DFT (PBEsol) predicts that In3Ga3Sb2AsP3 (Cm) has a shear modulus (Hill average) of 31.65 GPa, a Young's modulus (Hill average) of 80.72 GPa, a highest zone-centre vibration of the computed cell of 336.7 cm⁻¹, an energy of mixing from In3Ga3Sb2P4 and In3Ga3Sb2As4 in the Cm structure of 1.363 meV/atom, a Poisson's ratio (Hill average) of 0.275 and a Vickers hardness (empirical estimate) of 4.780 GPa. PET-OMat-S (machine-learned potential) gives CaYAsS (R3m) a shear modulus (Hill average) of 41.38 GPa, a Young's modulus (Hill average) of 101.0 GPa, an elastic constant C11 of 115.4 GPa, an elastic constant C12 of 33.43 GPa, an elastic constant C13 of 35.16 GPa and an elastic constant C33 of 103.8 GPa. PET-OMat-S (machine-learned potential) predicts that Ti5TaSb2 (P-4m2) has a shear modulus (Hill average) of 33.12 GPa, a Young's modulus (Hill average) of 90.69 GPa, an elastic constant C11 of 195.8 GPa, an elastic constant C12 of 80.88 GPa, an elastic constant C13 of 71.54 GPa and an elastic constant C33 of 200.9 GPa. SevenNet-0+D3(BJ) (machine-learned potential) gives SrTaNO2 (P4mm) a shear modulus (Hill average) of 94.68 GPa, a Young's modulus (Hill average) of 238.7 GPa, an elastic constant C11 of 361.3 GPa, an elastic constant C12 of 97.74 GPa, an elastic constant C13 of 95.97 GPa and an elastic constant C33 of 228.5 GPa. PET-OMAD-S (machine-learned potential) gives Pd3AgCu2 (P4/mmm) a shear modulus (Hill average) of 40.85 GPa, a Young's modulus (Hill average) of 112.8 GPa, an elastic constant C11 of 191.8 GPa, an elastic constant C12 of 126.0 GPa, an elastic constant C13 of 153.3 GPa and an elastic constant C33 of 164.4 GPa. PET-OMat-S (machine-learned potential) predicts that SrCaCuGa (Amm2) has a shear modulus (Hill average) of 12.82 GPa, a Young's modulus (Hill average) of 33.74 GPa, a Poisson's ratio (Hill average) of 0.316, a longitudinal speed of sound in a polycrystal of 3.507 km/s, a transverse speed of sound in a polycrystal of 1.819 km/s and an elastic Debye temperature of 199.7 K. PET-OMAD-S (machine-learned potential) gives V4Au (I4/m) a shear modulus (Hill average) of 70.55 GPa, a Young's modulus (Hill average) of 188.0 GPa, an elastic constant C11 of 279.5 GPa, an elastic constant C12 of 137.4 GPa, an elastic constant C13 of 147.8 GPa and an elastic constant C33 of 255.7 GPa. PET-OMAD-S (machine-learned potential) predicts that cubic TiAl3 has a shear modulus (Hill average) of 58.82 GPa, a Young's modulus (Hill average) of 147.0 GPa, an elastic constant C11 of 163.2 GPa, an elastic constant C12 of 65.02 GPa, an elastic constant C44 of 66.39 GPa and a Poisson's ratio (Hill average) of 0.249. In experiments on TiAl3 (tI8, I4/mmm), the shear modulus is 93 GPa (polycrystal, average of single-crystal constants). In experiments on TiAl3 (I4/mmm), the Young's modulus is 215 GPa and the Poisson's ratio is 0.196 (ultrasonic pulse echo). PET-OMat-S (machine-learned potential) gives MgCd2Zn2Te5 (Imm2) a shear modulus (Hill average) of 15.81 GPa, a Young's modulus (Hill average) of 41.56 GPa, a Poisson's ratio (Hill average) of 0.315, a longitudinal speed of sound in a polycrystal of 3.386 km/s, a transverse speed of sound in a polycrystal of 1.761 km/s and an elastic Debye temperature of 182.6 K. PET-OMat-S (machine-learned potential) gives SnGeSe4 (P-42c) a shear modulus (Hill average) of 9.27 GPa, a Young's modulus (Hill average) of 24.01 GPa, an elastic constant C11 of 31.67 GPa, an elastic constant C12 of 5.76 GPa, an elastic constant C13 of 19.29 GPa and an elastic constant C33 of 32.72 GPa. PET-OMAD-S (machine-learned potential) predicts that delafossite AgAlO2 (R-3m) (pressurized to 12 GPa) has a shear modulus (Hill average) of 60.47 GPa, a Young's modulus (Hill average) of 166.2 GPa, an elastic constant C11 of 377.4 GPa, an elastic constant C12 of 120.0 GPa, an elastic constant C13 of 105.1 GPa and an elastic constant C33 of 606.1 GPa. vdW-DF2 predicts that Rb2PdF6 (P-3m1) has a shear modulus (Hill average) of 12.71 GPa, a Young's modulus (Hill average) of 33.40 GPa, an elastic constant C11 of 58.10 GPa, an elastic constant C12 of 22.99 GPa and an elastic constant C13 of 17.76 GPa. MACE-MPA-0+D3(BJ) (machine-learned potential) predicts that CsBaGaCl6 (P312) has a shear modulus (Hill average) of 4.37 GPa, a Young's modulus (Hill average) of 11.81 GPa, an elastic constant C11 of 24.96 GPa, an elastic constant C12 of 18.37 GPa, an elastic constant C13 of 8.83 GPa and an elastic constant C33 of 12.04 GPa. PET-OMAD-S (machine-learned potential) predicts that Ga2Al4PNAs4 (Cm) has a shear modulus (Hill average) of 40.73 GPa, a Young's modulus (Hill average) of 104.2 GPa, a highest zone-centre vibration of the computed cell of 603.2 cm⁻¹, an energy of mixing from GaAl2NAs2 and GaAl2PAs2 in the Imm2 structure of 18.14 meV/atom, a Poisson's ratio (Hill average) of 0.279 and a longitudinal speed of sound in a polycrystal of 5.681 km/s. MACE-MPA-0 (machine-learned potential) predicts that Y2CuO2 (I4/mmm) has a shear modulus (Hill average) of 26.36 GPa, a Young's modulus (Hill average) of 67.00 GPa, an elastic constant C11 of 110.5 GPa, an elastic constant C12 of 39.66 GPa, an elastic constant C13 of 20.54 GPa and an elastic constant C33 of 71.57 GPa. SevenNet-0 (machine-learned potential) predicts that Zr2AuAg (P4mm) has a shear modulus (Hill average) of 28.24 GPa, a Young's modulus (Hill average) of 78.06 GPa, an elastic constant C11 of 120.7 GPa, an elastic constant C12 of 91.57 GPa, an elastic constant C13 of 105.5 GPa and an elastic constant C33 of 184.2 GPa.